First-principles data

## gas-phase reaction HfI4 + Si(CH3)(OSiH3)3 → Hf(CH3)I3 + SiI(OSiH3)3, second reactant: a molecular model of a methyl; surface modeled: a low-k organosilicate
ωB97M-V//ωB97X-D3(BJ) results
remark: not checked against measurements; another of the model's groups binds in the highest saddle, which may lie too low
ΔH‡(298 K) relative to separated reactants on the singlet surface: 126.0 kJ/mol

## a-InGaZnO$_4$ (cooling rate 270 K/ps), O atom (bonded to 1 In and 3 Zn; 2.84 Å from the defect) at an O vacancy holding one H (charge +1; as H on metal; the missing O was bonded to 1 In, 1 Ga and 2 Zn; nearest metals Zn at 1.6 Å, In at 2.2 Å, Zn at 2.6 Å, Ga at 3.1 Å and In at 3.4 Å)
DFT-r2SCAN results
remark: not checked against measurements; a learned potential made the glass; includes a lasting rearrangement of the glass; without the cell's charged background, about 0.2 eV higher per unit of positive charge; with the core hole its sign may differ
initial-state O 1s core-level shift (CLS) from the mean O binding energy in the defect-free film: 0.19 eV
initial-state chemical shift of the O 1s XPS binding energy from the same atom's defect-free value: 0.24 eV

## Pt on free-standing graphene with an O_4 divacancy (O substituting rim carbons), in its adsorbed configuration
r2SCAN+rVV10 results
remark: this method missed its lab check
atom–sheet distance, measured from the sheet's mid-plane: 2.07 Å

## CaPd$_2$P$_2$ (space group I4/mmm, No. 139)
DFT-r2SCAN results
remark: not checked against measurements
electron-phonon coupling parameter: 0.478
λ$_{tr}$ along the a axis: 0.613
λ$_{tr}$,c: 0.407
logarithmically averaged phonon energy ħω_log: 14.5 meV
experiment: electron–phonon coupling constant 0.46 (single crystal, by McMillan's formula)

## H-capped silicon (100)-(2×1) surface, one H on each atom of the dimers, reaction Si-H* + HfCp(NMe2)3 → Si-NMe2* + HfH(C5H5)(NMe2)2 (HfCp(NMe2)3 = (cyclopentadienyl)tris(dimethylamido)hafnium), 1.18 nm² of surface per supercell
optB88-vdW//r2SCAN+rVV10 results
remark: r2SCAN+rVV10 missed its lab check on barriers; a lower path may exist
reaction barrier from the adsorbed state: 1.11 eV
apparent activation energy relative to the separated reactants: 0.23 eV

## anatase-type TiO$_2$ with Ti-site co-doping by 2 Y and 1 Mo per 8 formula units, most stable of the configurations tested, unstressed P1 structure, axes as in ideal anatase with a ≤ b, single-domain constant-strain values at 0 K
r2SCAN+rVV10 with PBEsol's Born charges and ε∞ results
remark: this method missed its lab check; the anatase cell is partly reconstructed; the cell is polar, so this may be a frozen ferroelectric's response
mean static dielectric constant ε$_0$: 32.3
zero-frequency relative permittivity along a: 30.4
static permittivity ε$_b$: 49.2
static ε$_r$ along c: 17.3

## α-cristobalite SiO$_2$(101) with 4.9 Q³ silanols/nm², surface O atom (bonded to H and Si, and to Mg of the adsorbate; donating an H bond to Cl; level with the adsorbate-free surface's top heavy atom; one of 2 alike) beside the adsorbed product of the step Mg-O-H* + HfCl4 → Mg-O-HfCl3* + HCl (earlier: MgCp2 binds at O-H and loses Cp as CpH, then H2O replaces the grafted group's Cp with OH, releasing CpH), adsorbed at an areal density of 0.61/nm²
r2SCAN+rVV10 results
remark: the product may have lower forms
internuclear distance of the oxygen-hydrogen bond: 0.97 Å
internuclear distance of the oxygen-silicon bond: 1.65 Å
O–Mg(ads) bond length: 2.20 Å
H···A contact length of the donated hydrogen bond (A = Cl): 2.45 Å

## decomposition of surface-bound CH$_3$C(CH$_3$)C(CH$_3$)CH$_3$ to surface-bound CH$_3$C(CH$_2$)C(CH$_3$)CH$_3$ and hydrogen adatom on Ru(0001)
RPBE//rev-vdW-DF2 results
saddle-point energy with respect to the gaseous reactant: 1.02 eV

## adsorbed CH$_3$C(O)NC on Cu(111)
r2SCAN+rVV10//rev-vdW-DF2 results
remark: the same calculation in rev-vdW-DF2 missed its lab check
formation energy ΔE$_f$ with respect to gaseous CH$_4$, NH$_3$, H$_2$O and H$_2$: 5.21 eV

## ZnS (space group F-43m, No. 216), shear displacement of 1/2[1-10] across the (111) slip plane, on the shuffle plane, slip plane compressed equibiaxially by 2%
DFT-r2SCAN results
remark: not checked against measurements
unstable stacking fault energy γ$_{usf}$ with in-plane relaxation also allowed: 818 mJ/m²
u$_{max}$/u$_{slip}$ on the γ-line, relaxed both normal to the plane and sideways: 0.5

## the gas-phase dissociative ionization e⁻ + ZrCp(OH) → ZrCp⁺ + OH + 2 e⁻
PBE0-D3(BJ)//ωB97X-D3(BJ) results
remark: not checked against measurements
thermodynamic energy threshold E$_{thr}$ at 0 K: 10.92 eV

## D019 MoRh$_3$ (space group P6$_3$/mmc, No. 194), after r2SCAN structural relaxation
DFT-HSE06 results
v$_F$ (Fermi-surface average): 5.06 ×10⁵ m/s

## gas-phase dissociation SiMe(NEt2) → SiMe + NEt2
r2SCAN-D4//ωB97X-D3(BJ) results
remark: not checked against measurements
bond dissociation energy at 0 K: 3.72 eV

## the gas-phase dissociative electron attachment e⁻ + TeCl(NCO) → Te(NCO) + Cl⁻
ωB97M-V//ωB97X-D3(BJ) results
remark: not checked against measurements
thermodynamic energy threshold E$_{thr}$ at 0 K: -1.06 eV

## Cu$_2$O(100) with 5.6 bridging OH/nm² (model of native copper oxide), reaction AcOH → OAc* + H* (by O-H scission; AcOH = acetic acid), surface cell area 1.43 nm², p = 10 Pa
transition-state theory on r2SCAN+rVV10 results
remark: this method missed its lab check on sticking probabilities; the product can fall back, so it assumes a further step that takes 1 s; with estimated vibrations
log10 of the site-normalised net rate (s⁻¹) at 150 °C, parallel reactions not considered: -6.5
log10 of the site-normalised net rate (s⁻¹) at 250 °C, parallel reactions not considered: -7.9
log10 of the site-normalised net rate (s⁻¹) at 350 °C, parallel reactions not considered: -8.8
log10 of the site-normalised net rate (s⁻¹) at 450 °C, parallel reactions not considered: -9.5

## clean tungsten (110) surface, reaction HfCp(NMe2)3 → C11H22HfN3* + H* (by C-H scission; HfCp(NMe2)3 = (cyclopentadienyl)tris(dimethylamido)hafnium) at a full inhibitor layer of C6H6 (bound by C6H6 → C6H5* + ½ H2; 2.7 per nm²), 1.48 nm² of surface per supercell
r2SCAN+rVV10 results
Bader charge of the reacting W atom at the transition state: 0.23 e
Bader charge of the reacting C atom at the transition state: 0.59 e
Bader charge of the reacting H atom at the transition state: -0.33 e

## protonolysis reaction Zn(CH$_3$)$_2$(g) + HCOOH(g) → Zn(HCOO)(CH$_3$)(g) + CH$_4$(g)
r2SCAN-D4//ωB97X-D3(BJ) results
enthalpy change of the reaction at 298 K: -126.3 kJ/mol

## 180° domain wall on the (010) plane of Pca2_1 Zr$_{0.75}$Hf$_{0.25}$O$_2$, with the tetragonal pattern kept and the polar layers in register, cations ordered with one Hf in each 12-atom cell
HSE06 on r2SCAN+rVV10 geometries results
remark: not checked against measurements
computed bandgap energy (of a single domain, on the supercell's k-mesh): 5.60 eV
computed bandgap energy (with the walls, on the supercell's k-mesh): 5.51 eV
valence band edge relative to the single-domain value: 0.11 eV
conduction band offset relative to a single domain: 0.02 eV

## gas-phase reaction MgH2 → MgH + H
a collision-limit estimate on ωB97M-V//PBE0-D3(BJ) results
remark: not checked against measurements
log10 k$_∞$ (s⁻¹), upper bound, 200 °C: -16.8
log10 k$_∞$ (s⁻¹), upper bound, 300 °C: -11.0
log10 k$_∞$ (s⁻¹), upper bound, 400 °C: -6.9

## rock-salt MgO, boron substitutional on magnesium next to a boron substitutional on magnesium, charge-state-specific ground-state geometry
DFT-r2SCAN results
remark: not checked against measurements
trace of the relaxation volume tensor for q = -1, E$_F$ at the VBM: 10.5 Å^3
defect relaxation volume in charge state -1 at E$_F$ = E$_{CBM}$: 0.7 Å^3

## decomposition of surface-bound SiBr$_3$ to surface-bound SiBr$_2$ and bromine adatom on Mo(110)
RPBE//rev-vdW-DF2 results
remark: not checked against measurements
ΔE$_r$ (each adsorbed species calculated separately): -2.12 eV

## In-Ga-Zn oxide (amorphous, 2:1:2 metal atomic ratio), Zn atom (bonded to 4 O; 3.17 Å from the defect) at an O vacancy (charge +2; the missing O was bonded to 2 In and 2 Zn; nearest metals Zn at 1.8 Å, In at 2.3 Å, Zn at 2.9 Å, In at 2.9 Å and Zn at 3.2 Å)
HSE06 on r2SCAN geometries results
remark: such values missed their lab check; a learned potential made the glass
C_Q(⁶⁷Zn): 13.7 MHz

## pristine α-Al$_2$O$_3$(0001), N atom (in C6H18N3Zr; bonded to 2 C and Zr) of reacted ZrCp(NMe2)3 (split into C6H18N3Zr (on Al and O) and C5H5 (on Al)), adsorbed at an areal density of 0.73/nm²
r2SCAN on r2SCAN+rVV10 geometries results
remark: other products may be lower
atoms-in-molecules (AIM) charge on N in the ground state: -1.28 e
final-state Bader charge of N, including the core-hole charge: -1.19 e
Bader electrons gained by the adsorbate upon core-hole creation (overestimates the charge transfer): 0.20

## rutile (TiO$_2$), gallium substitutional on titanium, charge +1, spin 1, about Cs symmetry, nucleus: O with 3 Ti at 1.93 to 2.00 Å, 2.75 Å from the atom with the most spin, mean of 4 alike
PBEsol on HSE06 geometries results
¹⁷O isotropic hyperfine coupling constant: -1.16 MHz
¹⁷O anisotropic hfi parameter (A∥ − a)/2: -2.80 MHz
C$_Q$(¹⁷O): 0.90 MHz
Voronoi spin population of the atom: 0.035 electrons